Relaxed structures from a DFT study of Ce on Ba's site in BaTiO3 (P4mm)

They can include metastable forms and reference structures, such as a clean host or a free molecule. Learned potentials proposed many of the starting structures, and made any amorphous part.

A periodic cell (Ba11CeO36Ti12, charge +2), relaxed in r2SCAN with forces of up to 0.25 eV/Å left:
60
Lattice="-3.972 -7.944 -4.1134 3.972 -7.944 4.1134 -7.944 3.972 4.1134" pbc="T T T"
Ti -5.887 -6.005 -2.173
O -1.967 -11.934 -2.022
O -3.959 -9.921 -1.991
O -5.941 -7.929 -1.989
O -1.988 -7.942 -1.998
O -3.961 -5.96 -2.002
O -7.961 -5.94 -2.021
O -1.962 -3.951 -2.026
Ba -3.975 -7.945 -0.026
Ba -7.927 -3.981 -0.042
Ba -3.965 -3.971 -0.023
O -1.903 -13.984 0.101
O -5.976 -9.947 0.145
O -1.991 -9.924 0.122
O -5.952 -5.965 0.112
O -1.985 -5.967 0.112
O -10.021 -5.874 0.103
O -5.959 -1.982 0.106
O -1.881 -1.885 0.094
Ti -2.031 -5.981 1.945
Ti -9.978 -5.906 1.943
Ti -5.989 -5.935 1.939
Ti -9.951 -2.043 1.941
Ti -5.974 -2.005 1.936
Ti -1.968 -1.97 1.935
Ti -2 -9.952 1.951
Ti -5.917 -9.873 1.969
O -1.965 -11.912 2.091
O -3.997 -9.956 2.119
O 0.025 -9.903 2.109
O -5.992 -7.97 2.125
O -1.992 -7.945 2.118
O -3.97 -5.965 2.096
O 0.032 -5.986 2.116
O -7.949 -5.949 2.078
O -5.955 -3.971 2.093
O -1.961 -3.957 2.076
O -7.946 -1.994 2.079
O -3.956 -1.966 2.067
O -5.99 0.025 2.12
O -7.941 -10.068 2.247
O 2.129 -7.943 2.239
O -6.1 -11.919 2.254
Ba -3.958 -3.961 4.011
Ba -0.004 -7.95 4.091
Ba -7.97 -7.937 4.078
Ba -3.97 -7.941 4.083
Ba -7.957 -3.97 4.088
Ba 0 -3.973 4.089
Ba -7.969 -0.013 4.082
Ba -3.972 0.001 4.075
O -6.034 -10.007 4.22
O -5.941 -5.931 4.239
O -2.008 -5.931 4.247
O -5.933 -2.008 4.243
Ti -6.017 -6.024 6.068
Ti -1.918 -6.013 6.07
Ti -6.024 -1.925 6.073
O -3.975 -5.824 6.347
Ce -3.995 -3.99 7.697

A periodic cell (Ba11CeO36Ti12), relaxed in r2SCAN with forces of up to 0.21 eV/Å left:
60
Lattice="-3.972 -7.944 -4.1134 3.972 -7.944 4.1134 -7.944 3.972 4.1134" pbc="T T T"
Ti -5.913 -5.981 -2.163
O -1.966 -11.934 -2.02
O -3.957 -9.927 -2.002
O -5.924 -7.941 -2.002
O -1.991 -7.946 -2.017
O -7.954 -5.959 -2.029
O -3.952 -5.971 -2.012
O -1.964 -3.955 -2.03
Ba -3.966 -7.948 -0.033
Ba -7.933 -3.982 -0.041
Ba -3.955 -3.968 -0.034
O -1.904 -13.993 0.086
O -5.964 -9.942 0.121
O -1.988 -9.924 0.11
O -5.947 -5.96 0.089
O -1.984 -5.969 0.097
O -9.992 -5.907 0.092
O -5.958 -1.986 0.087
O -1.894 -1.882 0.079
Ti -2.011 -5.968 1.948
Ti -9.962 -5.923 1.946
Ti -5.971 -5.949 1.941
Ti -9.954 -2.031 1.943
Ti -5.962 -1.998 1.938
Ti -1.96 -1.962 1.943
Ti -5.926 -9.904 1.969
Ti -1.991 -9.936 1.96
O -1.965 -11.93 2.079
O -3.992 -9.953 2.115
O 0.017 -9.914 2.102
O -5.979 -7.96 2.114
O -1.99 -7.946 2.111
O -7.945 -5.952 2.085
O -3.98 -5.962 2.093
O 0.015 -5.969 2.109
O -5.953 -3.967 2.086
O -1.971 -3.958 2.068
O -7.944 -1.996 2.083
O -3.966 -1.965 2.065
O -5.984 0.021 2.108
O -6.037 -11.915 2.208
O -7.945 -10.048 2.194
O 2.065 -7.942 2.179
Ba -3.955 -3.959 4.024
Ba -7.966 -7.94 4.076
Ba -3.968 -7.949 4.084
Ba -0.009 -7.945 4.087
Ba -7.957 -3.97 4.079
Ba 0.006 -3.971 4.084
Ba -7.963 -0.003 4.077
Ba -3.965 0.004 4.072
O -6.028 -9.985 4.204
O -5.95 -5.939 4.215
O -2.006 -5.935 4.231
O -5.943 -2 4.218
Ti -6 -5.999 6.062
Ti -1.953 -5.981 6.08
Ti -6.007 -1.953 6.067
O -3.981 -5.842 6.304
Ce -4.026 -3.975 7.795

A periodic cell (Ba11CeO36Ti12, atomic moments summing to 1.8 μB), relaxed in r2SCAN with forces of up to 0.19 eV/Å left:
60
Lattice="-3.972 -7.944 -4.1134 3.972 -7.944 4.1134 -7.944 3.972 4.1134" pbc="T T T"
Ti -5.916 -5.974 -2.153
O -1.982 -11.929 -2.022
O -3.961 -9.917 -2.01
O -5.925 -7.938 -2.017
O -2.01 -7.944 -2.026
O -7.968 -5.954 -2.013
O -3.962 -5.963 -2.011
O -1.979 -3.955 -2.028
Ba -3.975 -7.949 -0.021
Ba -7.943 -3.972 -0.035
Ba -3.959 -3.962 -0.026
O -1.912 -13.968 0.103
O -5.97 -9.946 0.116
O -1.989 -9.923 0.108
O -5.952 -5.961 0.096
O -1.985 -5.965 0.1
O -9.992 -5.904 0.101
O -5.954 -1.983 0.095
O -1.895 -1.899 0.09
Ti -5.972 -5.951 1.949
Ti -5.958 -2.005 1.948
Ti -5.949 -9.92 1.97
Ti -1.989 -9.936 1.963
Ti -2.01 -5.964 1.955
Ti -9.961 -5.93 1.951
Ti -9.95 -2.021 1.952
Ti -1.961 -1.966 1.95
O -1.98 -11.917 2.087
O -3.998 -9.949 2.117
O 0.021 -9.911 2.103
O -5.981 -7.96 2.113
O -1.997 -7.943 2.108
O -7.945 -5.951 2.086
O -3.98 -5.962 2.096
O 0.02 -5.975 2.111
O -5.96 -3.971 2.09
O -1.978 -3.962 2.081
O -7.95 -1.994 2.085
O -3.973 -1.973 2.08
O -5.979 0.012 2.112
O -6.043 -11.92 2.196
O -7.948 -10.008 2.198
O 2.08 -7.941 2.184
Ba -7.959 -7.934 4.072
Ba -3.974 -7.949 4.088
Ba 0.008 -7.946 4.087
Ba -7.949 -3.971 4.081
Ba -3.971 -3.974 4.064
Ba 0.004 -3.979 4.09
Ba -7.961 -0.003 4.073
Ba -3.971 -0.003 4.084
O -6.036 -9.992 4.213
O -5.947 -5.939 4.221
O -2.003 -5.942 4.23
O -5.943 -2 4.224
Ti -5.973 -5.982 6.071
Ti -1.964 -5.982 6.083
Ti -5.986 -1.968 6.077
O -3.978 -5.884 6.302
Ce -3.969 -3.976 7.973

A periodic cell (Ba11CeO36Ti12, charge +1, atomic moments summing to 1 μB), relaxed in r2SCAN with forces of up to 0.20 eV/Å left:
60
Lattice="-3.972 -7.944 -4.1134 3.972 -7.944 4.1134 -7.944 3.972 4.1134" pbc="T T T"
Ti -5.922 -5.993 -2.168
O -1.973 -11.918 -2.013
O -3.96 -9.895 -2.029
O -5.922 -7.934 -2.018
O -2.008 -7.942 -2.026
O -7.951 -5.953 -2.021
O -3.966 -5.987 -2.035
O -1.972 -3.963 -2.016
Ba -3.979 -7.947 -0.023
Ba -7.941 -3.977 -0.04
Ba -3.964 -3.97 -0.037
O -1.908 -13.977 0.104
O -5.969 -9.943 0.126
O -1.989 -9.923 0.113
O -5.948 -5.96 0.109
O -1.984 -5.965 0.106
O -10.003 -5.886 0.105
O -5.958 -1.984 0.108
O -1.901 -1.9 0.102
Ti -2.025 -5.975 1.949
Ti -9.978 -5.932 1.944
Ti -5.991 -5.945 1.949
Ti -9.948 -2.021 1.944
Ti -5.975 -1.998 1.946
Ti -1.992 -1.986 1.943
Ti -5.958 -9.914 1.967
Ti -1.996 -9.947 1.953
O -1.97 -11.915 2.091
O -3.98 -9.945 2.112
O 0.019 -9.911 2.104
O -5.969 -7.957 2.118
O -1.988 -7.937 2.113
O -3.958 -5.958 2.095
O 0.027 -5.973 2.11
O -7.936 -5.948 2.083
O -5.947 -3.968 2.095
O -1.964 -3.951 2.083
O -7.946 -1.997 2.084
O -3.953 -1.97 2.074
O -5.976 0.013 2.116
O -6.04 -11.918 2.205
O -7.936 -10.012 2.196
O 2.076 -7.94 2.195
Ba -7.951 -7.936 4.081
Ba -3.984 -7.946 4.085
Ba -0.012 -7.946 4.081
Ba -7.952 -3.973 4.084
Ba -3.974 -3.97 4.056
Ba -0.001 -3.981 4.081
Ba -7.956 -0.012 4.081
Ba -3.983 0.002 4.08
O -6.029 -10.001 4.22
O -5.943 -5.937 4.232
O -2.005 -5.938 4.237
O -5.94 -2.002 4.231
Ti -5.972 -5.98 6.073
Ti -1.968 -5.977 6.076
Ti -5.992 -1.968 6.073
O -3.971 -5.878 6.306
Ce -3.991 -3.978 7.974

A periodic cell (Ba25CeO78Ti26, charge +2), relaxed in r2SCAN with forces of up to 0.11 eV/Å left:
130
Lattice="11.9159 3.972 0 0 11.9159 -4.1134 3.972 0 12.3402" pbc="T T T"
Ti 5.945 9.926 -2.15
Ti 1.94 9.982 -2.154
Ti 9.953 13.953 -2.154
Ti 9.918 9.978 -2.147
O 1.982 7.942 -2.023
O 5.969 7.928 -1.992
O 3.969 9.926 -2.028
O 7.964 9.914 -1.997
O 11.925 9.92 -1.993
O 1.976 11.911 -1.975
O 5.976 11.909 -2
O 9.948 11.915 -2.023
O 7.974 13.902 -2.028
O 11.923 13.907 -1.973
Ba 3.97 3.97 -0.002
Ba 7.937 3.972 -0.001
Ba 3.97 7.949 -0.026
Ba 7.946 7.944 -0.011
Ba 11.916 7.951 0
Ba 3.98 11.908 -0.036
Ba 7.954 11.918 -0.03
Ba 11.915 11.918 -0.008
O 1.89 1.883 0.115
O 5.964 1.979 0.116
O 10.036 5.857 0.117
O 1.992 5.965 0.114
O 5.954 5.956 0.119
O 1.989 9.927 0.114
O 5.965 9.922 0.111
O 9.932 9.936 0.116
O 9.936 13.901 0.12
Ti 1.988 9.912 1.947
Ti 5.963 9.915 1.944
Ti 1.949 1.955 1.958
Ti 5.952 1.981 1.953
Ti 1.991 5.945 1.951
Ti 9.966 5.925 1.959
Ti 5.966 5.954 1.956
Ti 9.933 9.919 1.951
Ti 9.932 13.891 1.954
O 3.968 1.97 2.083
O 1.984 3.956 2.088
O 5.961 3.965 2.114
O 9.953 3.971 2.141
O 7.965 5.947 2.088
O 11.924 5.941 2.14
O 3.976 5.953 2.114
O 1.992 7.945 2.118
O 5.97 7.938 2.117
O 9.943 7.931 2.089
O 3.982 9.926 2.102
O 7.95 9.923 2.116
O 11.922 9.93 2.114
O 5.968 11.915 2.101
O 9.933 11.918 2.116
O 11.924 13.902 2.123
Ba 3.979 11.908 4.04
Ba 3.974 3.954 4.07
Ba 7.945 3.965 4.089
Ba 11.915 3.969 4.11
Ba 3.98 7.924 4.077
Ba 7.968 7.925 4.079
Ba 11.92 7.939 4.088
Ba 7.962 11.905 4.078
Ba 11.922 11.9 4.076
O 1.99 1.982 4.232
O 5.965 1.98 4.224
O 5.968 5.957 4.244
O 9.935 5.957 4.241
O 9.935 9.926 4.249
O 13.911 9.924 4.249
O 5.944 9.947 4.262
O 9.935 13.896 4.257
O 13.932 13.923 4.267
Ti 5.961 1.956 6.054
Ti 5.969 5.901 6.077
Ti 9.935 5.948 6.077
Ti 13.903 5.929 6.062
Ti 6.028 9.862 6.089
Ti 9.985 9.921 6.084
Ti 13.931 9.87 6.08
Ti 13.861 13.837 6.093
Ti 9.933 13.891 6.087
O 3.98 1.99 6.216
O 7.945 1.99 6.232
O 5.963 3.977 6.23
O 9.933 3.978 6.234
O 13.908 3.975 6.22
O 3.979 5.955 6.233
O 7.943 5.971 6.234
O 11.925 5.966 6.237
O 5.934 7.974 6.247
O 9.929 7.958 6.236
O 13.907 7.952 6.235
O 11.926 9.943 6.232
O 7.92 9.964 6.244
O 9.951 11.923 6.238
O 13.938 11.948 6.247
O 11.946 13.929 6.244
O 3.977 10.063 6.366
O 5.821 11.912 6.376
Ce 3.976 11.913 7.71
Ba 3.974 3.969 8.203
Ba 7.952 3.972 8.197
Ba 11.906 3.97 8.197
Ba 3.973 7.938 8.215
Ba 7.95 7.94 8.214
Ba 11.908 7.939 8.21
Ba 7.955 11.907 8.223
Ba 11.923 11.911 8.224
O 5.861 10.023 8.342
O 14.006 13.999 8.342
O 5.941 1.954 8.38
O 5.961 5.943 8.361
O 13.931 5.927 8.38
O 9.931 5.953 8.365
O 9.944 9.925 8.35
O 13.906 9.915 8.357
Ti 6.009 2.041 10.205
Ti 5.926 6.013 10.195
Ti 9.875 5.951 10.203
Ti 13.842 6.013 10.209
O 7.945 5.942 10.346
O 7.924 1.948 10.358
O 5.933 3.929 10.362
O 9.919 3.956 10.353
O 11.951 5.916 10.362
O 13.939 7.905 10.362
O 3.978 1.845 10.482
O 14.047 3.967 10.487

A periodic cell (Ba25CeO78Ti26, charge +1, atomic moments summing to 1 μB), relaxed in r2SCAN with forces of up to 0.11 eV/Å left:
130
Lattice="11.9159 3.972 0 0 11.9159 -4.1134 3.972 0 12.3402" pbc="T T T"
Ti 1.956 9.945 -2.157
Ti 5.953 9.926 -2.153
Ti 9.926 9.929 -2.151
Ti 9.934 13.915 -2.151
O 5.964 7.938 -1.997
O 1.977 7.952 -2.022
O 3.968 9.935 -2.024
O 7.955 9.924 -2
O 11.916 9.927 -2
O 1.956 11.915 -2.016
O 5.97 11.916 -2
O 9.943 11.931 -2.024
O 7.965 13.91 -2.026
O 11.923 13.933 -2.016
Ba 3.965 3.967 -0.017
Ba 7.93 3.97 -0.013
Ba 3.966 7.947 -0.028
Ba 7.945 7.939 -0.016
Ba 11.913 7.947 -0.014
Ba 3.969 11.911 -0.031
Ba 7.948 11.917 -0.028
Ba 11.913 11.916 -0.021
O 1.911 1.908 0.11
O 5.959 1.981 0.116
O 10.008 5.878 0.107
O 1.986 5.964 0.114
O 5.95 5.957 0.118
O 1.981 9.933 0.113
O 5.96 9.925 0.114
O 9.928 9.936 0.114
O 9.935 13.905 0.114
Ti 1.962 1.962 1.954
Ti 5.947 1.98 1.955
Ti 9.947 5.931 1.957
Ti 1.981 5.953 1.954
Ti 5.953 5.956 1.959
Ti 1.983 9.928 1.954
Ti 5.953 9.926 1.953
Ti 9.927 9.925 1.956
Ti 9.926 13.898 1.959
O 3.963 1.973 2.089
O 1.978 3.96 2.091
O 5.953 3.967 2.113
O 9.963 3.973 2.102
O 7.956 5.946 2.091
O 11.916 5.924 2.099
O 3.971 5.955 2.114
O 1.987 7.947 2.116
O 5.961 7.942 2.117
O 9.938 7.932 2.091
O 3.974 9.929 2.108
O 7.945 9.925 2.115
O 11.917 9.932 2.111
O 5.96 11.914 2.107
O 9.928 11.917 2.115
O 11.919 13.902 2.119
Ba 3.967 3.964 4.08
Ba 7.941 3.97 4.089
Ba 11.913 3.97 4.101
Ba 3.971 7.939 4.086
Ba 7.948 7.938 4.085
Ba 11.913 7.939 4.085
Ba 3.973 11.913 4.079
Ba 7.944 11.912 4.087
Ba 11.917 11.912 4.087
O 1.981 1.979 4.228
O 5.958 1.982 4.224
O 5.96 5.959 4.236
O 9.933 5.953 4.232
O 9.929 9.926 4.237
O 13.903 9.925 4.235
O 9.931 13.899 4.243
O 5.941 9.944 4.256
O 13.918 13.917 4.259
Ti 5.952 1.977 6.063
Ti 5.953 5.943 6.076
Ti 13.898 5.949 6.068
Ti 9.926 5.954 6.076
Ti 5.971 9.914 6.093
Ti 9.94 9.926 6.077
Ti 13.902 9.909 6.073
Ti 9.925 13.896 6.08
Ti 13.888 13.881 6.093
O 3.974 1.984 6.219
O 7.944 1.985 6.227
O 5.958 3.968 6.228
O 9.93 3.972 6.233
O 13.903 3.971 6.228
O 3.974 5.951 6.228
O 7.942 5.963 6.229
O 11.919 5.959 6.233
O 9.928 7.948 6.231
O 13.903 7.939 6.23
O 5.941 7.957 6.242
O 7.934 9.946 6.238
O 11.923 9.931 6.226
O 9.942 11.917 6.229
O 13.919 11.926 6.241
O 11.932 13.917 6.241
O 3.971 10.008 6.323
O 5.883 11.912 6.322
Ce 3.97 11.898 8.001
Ba 3.971 3.963 8.203
Ba 7.94 3.966 8.204
Ba 11.913 3.97 8.204
Ba 3.968 7.928 8.21
Ba 7.943 7.943 8.209
Ba 11.914 7.934 8.207
Ba 7.951 11.909 8.21
Ba 11.921 11.913 8.21
O 9.941 9.928 8.347
O 5.883 10 8.336
O 13.988 13.986 8.338
O 5.941 1.965 8.37
O 5.957 5.947 8.351
O 13.921 5.936 8.374
O 9.929 5.955 8.355
O 13.901 9.916 8.35
Ti 5.961 1.991 10.207
Ti 5.947 5.964 10.189
Ti 9.912 5.952 10.195
Ti 13.885 5.965 10.212
O 9.922 3.966 10.344
O 7.94 5.952 10.341
O 3.977 1.903 10.433
O 7.934 1.965 10.352
O 5.941 3.955 10.353
O 13.991 3.969 10.446
O 11.933 5.934 10.355
O 13.919 7.927 10.355

A periodic cell (Ba11CeO36Ti12, charge +2), relaxed in HSE06 with forces of up to 0.17 eV/Å left:
60
Lattice="-3.972 -7.944 -4.1134 3.972 -7.944 4.1134 -7.944 3.972 4.1134" pbc="T T T"
Ti -5.87 -6.019 -2.191
O -1.963 -11.935 -2.016
O -3.95 -9.922 -1.976
O -5.943 -7.921 -1.973
O -1.983 -7.941 -1.986
O -3.96 -5.954 -1.984
O -7.97 -5.942 -2.017
O -1.962 -3.944 -2.021
Ba -7.939 -3.985 -0.056
Ba -3.976 -7.943 -0.042
Ba -3.977 -3.978 -0.035
O -1.898 -13.981 0.132
O -5.959 -5.962 0.146
O -1.985 -5.964 0.137
O -10.016 -5.884 0.131
O -5.961 -1.983 0.135
O -1.886 -1.888 0.124
O -5.977 -9.95 0.177
O -1.987 -9.927 0.151
Ti -1.996 -9.96 1.933
Ti -2.053 -5.986 1.926
Ti -10.006 -5.895 1.919
Ti -6.02 -5.931 1.929
Ti -9.955 -2.059 1.921
Ti -5.985 -2.011 1.918
Ti -1.977 -1.971 1.915
Ti -5.903 -9.861 1.957
O -1.967 -11.9 2.095
O -3.992 -9.957 2.122
O 0.035 -9.903 2.113
O -5.983 -7.977 2.13
O -1.987 -7.937 2.12
O -7.934 -5.951 2.089
O -3.957 -5.961 2.102
O 0.049 -5.981 2.117
O -5.954 -3.967 2.094
O -1.964 -3.942 2.079
O -7.943 -1.994 2.085
O -3.95 -1.963 2.071
O -5.986 0.03 2.117
O 2.139 -7.942 2.249
O -6.106 -11.921 2.265
O -7.93 -10.075 2.26
Ba -3.967 -3.96 3.98
Ba 0.003 -7.952 4.07
Ba -7.969 -7.946 4.062
Ba -3.967 -7.943 4.07
Ba -7.961 -3.969 4.069
Ba -0.004 -3.975 4.066
Ba -7.976 -0.009 4.064
Ba -3.973 0 4.059
O -6.026 -10.003 4.252
O -5.941 -5.936 4.265
O -2.006 -5.929 4.271
O -5.934 -2.003 4.265
Ti -6.026 -6.042 6.051
Ti -1.902 -6.027 6.056
Ti -6.037 -1.907 6.055
O -3.974 -5.817 6.362
Ce -3.997 -3.989 7.588

A periodic cell (Ba11CeO36Ti12, charge +1, net moment 1 μB), relaxed in HSE06 with forces of up to 0.11 eV/Å left:
60
Lattice="-3.972 -7.944 -4.1134 3.972 -7.944 4.1134 -7.944 3.972 4.1134" pbc="T T T"
Ti -5.927 -5.997 -2.19
O -1.973 -11.916 -2.015
O -3.952 -9.907 -2.006
O -5.929 -7.93 -2.001
O -1.997 -7.942 -2.006
O -7.947 -5.953 -2.02
O -3.966 -5.975 -2.011
O -1.977 -3.964 -2.017
Ba -7.937 -3.981 -0.06
Ba -3.984 -7.949 -0.034
Ba -3.976 -3.973 -0.048
O -1.915 -13.964 0.125
O -1.989 -9.921 0.139
O -5.95 -5.963 0.135
O -1.989 -5.968 0.132
O -9.992 -5.897 0.126
O -5.958 -1.984 0.133
O -1.911 -1.913 0.121
O -5.97 -9.942 0.156
Ti -2 -9.949 1.931
Ti -2.032 -5.979 1.926
Ti -9.984 -5.932 1.924
Ti -5.997 -5.947 1.927
Ti -9.957 -2.025 1.924
Ti -5.981 -2 1.922
Ti -1.995 -1.987 1.92
Ti -5.96 -9.913 1.951
O -1.965 -11.913 2.09
O -3.974 -9.947 2.117
O 0.02 -9.912 2.113
O -5.967 -7.956 2.123
O -1.986 -7.935 2.116
O -3.951 -5.956 2.104
O 0.034 -5.972 2.117
O -7.928 -5.945 2.085
O -5.945 -3.967 2.103
O -1.962 -3.947 2.086
O -7.943 -2.001 2.084
O -3.946 -1.968 2.078
O -5.974 0.014 2.12
O -6.026 -11.917 2.207
O -7.929 -9.999 2.202
O 2.071 -7.94 2.202
Ba -3.971 -3.965 4.046
Ba -7.955 -7.929 4.06
Ba -3.98 -7.947 4.065
Ba -0.012 -7.944 4.067
Ba -7.954 -3.973 4.067
Ba -0.001 -3.977 4.064
Ba -7.963 -0.02 4.06
Ba -3.983 0.004 4.06
O -6.018 -9.992 4.243
O -5.939 -5.934 4.263
O -2.006 -5.934 4.265
O -5.937 -2.003 4.261
Ti -5.981 -5.983 6.057
Ti -1.972 -5.979 6.058
Ti -5.996 -1.968 6.058
O -3.97 -5.889 6.312
Ce -3.988 -3.978 7.929

A periodic cell (Ba11CeO36Ti12), relaxed in HSE06 with forces of up to 0.10 eV/Å left:
60
Lattice="-3.972 -7.944 -4.1134 3.972 -7.944 4.1134 -7.944 3.972 4.1134" pbc="T T T"
Ti -5.909 -5.988 -2.186
O -1.97 -11.936 -2.017
O -3.953 -9.94 -1.991
O -5.936 -7.947 -1.988
O -1.984 -7.946 -2.008
O -7.954 -5.961 -2.027
O -3.949 -5.963 -2.001
O -1.965 -3.946 -2.02
Ba -3.967 -7.949 -0.054
Ba -7.941 -3.984 -0.056
Ba -3.966 -3.973 -0.047
O -1.91 -13.979 0.109
O -5.97 -9.945 0.147
O -1.987 -9.922 0.131
O -5.95 -5.966 0.12
O -1.986 -5.968 0.124
O -9.992 -5.908 0.113
O -5.96 -1.986 0.111
O -1.906 -1.894 0.108
Ti -1.987 -9.937 1.935
Ti -5.975 -5.952 1.924
Ti -2.012 -5.968 1.925
Ti -9.97 -5.918 1.92
Ti -9.96 -2.032 1.919
Ti -5.968 -2.003 1.916
Ti -1.962 -1.96 1.922
Ti -5.929 -9.907 1.952
O -1.968 -11.926 2.082
O -3.989 -9.951 2.112
O 0.022 -9.921 2.107
O -5.973 -7.962 2.115
O -1.99 -7.941 2.11
O -7.936 -5.954 2.084
O -3.975 -5.961 2.099
O 0.024 -5.969 2.109
O -5.949 -3.971 2.087
O -1.975 -3.96 2.075
O -7.937 -1.995 2.084
O -3.97 -1.971 2.074
O -5.979 0.019 2.104
O -6.028 -11.916 2.213
O -7.937 -10.039 2.207
O 2.049 -7.936 2.19
Ba -3.965 -3.961 4.02
Ba -7.957 -7.936 4.056
Ba -3.974 -7.946 4.073
Ba -0.008 -7.944 4.07
Ba -7.95 -3.974 4.051
Ba 0.005 -3.974 4.062
Ba -7.964 -0.005 4.053
Ba -3.976 0.003 4.057
O -6.017 -9.977 4.226
O -5.942 -5.932 4.246
O -5.94 -2 4.245
O -2.005 -5.93 4.253
Ti -6.003 -1.949 6.049
Ti -5.994 -5.991 6.053
Ti -1.95 -5.982 6.059
O -3.966 -5.849 6.316
Ce -4.036 -3.965 7.801

A periodic cell (Ba11CeO36Ti12, net moment 2 μB), relaxed in HSE06 with forces of up to 0.19 eV/Å left:
60
Lattice="-3.972 -7.944 -4.1134 3.972 -7.944 4.1134 -7.944 3.972 4.1134" pbc="T T T"
Ti -5.922 -5.981 -2.151
O -1.961 -11.922 -2.009
O -3.939 -9.946 -1.999
O -1.975 -7.964 -2.012
O -3.879 -5.977 -2.006
Ba -7.962 -3.964 -0.06
Ba -3.965 -7.95 -0.039
Ba -3.956 -3.959 -0.049
O -1.878 -13.998 0.089
O -5.97 -9.954 0.132
O -1.978 -9.913 0.122
O -5.955 -5.963 0.085
O -1.971 -5.965 0.121
O -10.011 -5.895 0.122
O -5.96 -1.979 0.113
O -1.91 -1.925 0.117
Ti -1.973 -9.959 1.931
Ti -5.943 -9.919 1.936
Ti -2.025 -5.959 1.929
Ti -9.992 -5.917 1.922
Ti -5.996 -5.949 1.906
Ti -9.978 -2.025 1.923
Ti -5.972 -1.995 1.911
Ti -1.98 -1.943 1.93
O -1.966 -11.83 2.093
O -4.001 -9.932 2.099
O 0.034 -9.892 2.107
O -5.974 -7.949 2.097
O -1.989 -7.919 2.118
O -7.916 -5.958 2.068
O -3.969 -5.961 2.076
O 0.038 -5.974 2.12
O -5.956 -3.986 2.076
O -1.968 -3.998 2.095
O -7.925 -2.005 2.088
O -3.982 -1.997 2.073
O -1.963 -0.087 2.109
O -9.897 0.024 2.086
O -5.99 0.002 2.111
O -4.058 1.998 2.098
O -6.062 -11.899 2.194
O -7.929 -9.995 2.184
O 2.082 -7.935 2.193
Ba -3.975 -3.969 4.033
Ba -3.979 -7.951 4.051
Ba -7.946 -7.938 4.056
Ba -0.007 -7.936 4.06
Ba -7.945 -3.969 4.067
Ba 0.008 -3.99 4.067
Ba -7.956 -0.014 4.061
Ba -3.998 -0.005 4.058
O -6.021 -9.998 4.224
O -5.935 -5.933 4.244
O -2.02 -5.939 4.249
O -5.935 -2.005 4.259
Ti -5.961 -5.986 6.05
Ti -1.956 -5.978 6.055
Ti -5.99 -1.955 6.071
O -3.987 -5.869 6.313
Ce -4.026 -3.933 7.894

A periodic cell (Ba11CeO36Ti12, charge +2), relaxed in DD-RSH-CAM with forces of up to 0.15 eV/Å left:
60
Lattice="-3.972 -7.944 -4.1134 3.972 -7.944 4.1134 -7.944 3.972 4.1134" pbc="T T T"
Ti -5.867 -6.024 -2.194
O -1.964 -11.937 -2.014
O -3.948 -9.923 -1.971
O -5.946 -7.923 -1.969
O -1.98 -7.942 -1.981
O -3.96 -5.954 -1.98
O -7.973 -5.946 -2.02
O -1.965 -3.942 -2.022
Ba -7.936 -3.988 -0.058
Ba -3.98 -7.942 -0.04
Ba -3.98 -3.978 -0.035
O -1.89 -13.99 0.137
O -1.985 -5.967 0.144
O -10.02 -5.879 0.137
O -5.962 -1.982 0.14
O -1.878 -1.88 0.125
O -5.977 -9.948 0.189
O -1.989 -9.926 0.161
O -5.958 -5.963 0.154
Ti -1.999 -9.962 1.933
Ti -2.052 -5.988 1.923
Ti -10.009 -5.893 1.915
Ti -6.021 -5.93 1.926
Ti -9.96 -2.062 1.917
Ti -5.987 -2.011 1.913
Ti -1.972 -1.968 1.907
Ti -5.906 -9.86 1.959
O -1.966 -11.903 2.089
O -3.994 -9.955 2.124
O 0.034 -9.905 2.113
O -5.983 -7.978 2.129
O -1.99 -7.936 2.117
O -3.952 -5.959 2.1
O 0.051 -5.98 2.118
O -7.93 -5.947 2.085
O -5.953 -3.966 2.091
O -1.964 -3.941 2.073
O -7.942 -1.996 2.08
O -3.945 -1.963 2.066
O -5.987 0.031 2.114
O 2.143 -7.94 2.248
O -6.107 -11.922 2.268
O -7.932 -10.078 2.263
Ba -3.961 -3.957 3.974
Ba 0 -7.951 4.066
Ba -7.967 -7.941 4.06
Ba -3.969 -7.939 4.069
Ba -7.957 -3.969 4.071
Ba -0.008 -3.974 4.062
Ba -7.973 -0.011 4.065
Ba -3.976 -0.001 4.059
O -6.031 -10.009 4.257
O -5.941 -5.934 4.269
O -2.006 -5.93 4.28
O -5.932 -2.004 4.272
Ti -6.03 -6.042 6.045
Ti -6.04 -1.906 6.05
Ti -1.904 -6.027 6.055
O -3.978 -5.815 6.36
Ce -3.993 -3.991 7.578
